Simulation summary

We ran r2SCAN+rVV10 on K5HCl4 [#87] and found that its total magnetic moment per atom is 0.00 μB/atom. When rock-salt gadolinium bismuthide is calculated with r2SCAN meta-GGA, the crystal density is 9.36 g/cm3, the energy above the lowest-energy combination of other phases is -225 meV/atom, the cohesive energy per atom is 4.24 eV per atom and the DOS at the Fermi level is 0.11 per eV per atom. When palladium chloride (PdCl2) [#87] is calculated with DFT (PBE), the computed lowest direct bandgap is 1.51 eV. As measured, ZnGeN2 (Pna21) has a band gap of 3.2 eV (powder, diffuse reflectance at room temperature). When chalcopyrite zinc germanium nitride is calculated with HSEsol, the computed energy band gap is 3.13 eV. When Sr3La6Co2N9 [I4/mmm] is calculated with DFT (PBE), the average volume per atom is 18.4 Å³ per atom. We ran r2SCAN meta-GGA on HgHf [#129] and found that its average volume per atom is 21.4 Å³ per atom. We ran r2SCAN meta-GGA on Al2PtIr [#123] and found that its crystal density is 13.18 g/cm3, its energy above the lowest-energy combination of other phases is 72 meV/atom, its cohesive energy per atom is 6.00 eV per atom and its DOS at the Fermi level is 0.18 per eV per atom. We ran r2SCAN meta-GGA on NiCo2Fe5Hf4 [#3] and found that its crystal density is 11.41 g/cm3, its energy above the lowest-energy combination of other phases is 52 meV/atom, its cohesive energy per atom is 5.51 eV per atom and its DOS at the Fermi level is 0.70 per eV per atom. When AlCu4Ti2 [#166] is calculated with r2SCAN meta-GGA, the average volume per atom is 13.3 Å³ per atom. We ran r2SCAN+rVV10 on SrKSb [#62] and found that its average volume per atom is 39.2 Å³ per atom. We ran r2SCAN meta-GGA on PbCs2O3 [#63] and found that its E_form is -1.35 eV per atom. In experiments on Ho4Ba3O9 (R3), the volume is 16.86 Å³/atom (diffraction). When Ho4Ba3O9 [#155] is calculated with r2SCAN meta-GGA, the average volume per atom is 16.8 Å³ per atom. When Cs2NaSb [P63/mmc] is calculated with BEEF-vdW, the average volume per atom is 49.4 Å³ per atom. When Pd3MnH [#221] is calculated with r2SCAN meta-GGA, the E_form is -0.34 eV per atom. When calcium pentafluoroaluminate (CaAlF5) [#8] is calculated with DFT (PBE), the total magnetic moment per atom is 0.00 μB/atom. We ran r2SCAN+D4 on AlHg3Br4 [#2] and found that its E_form is -0.76 eV per atom.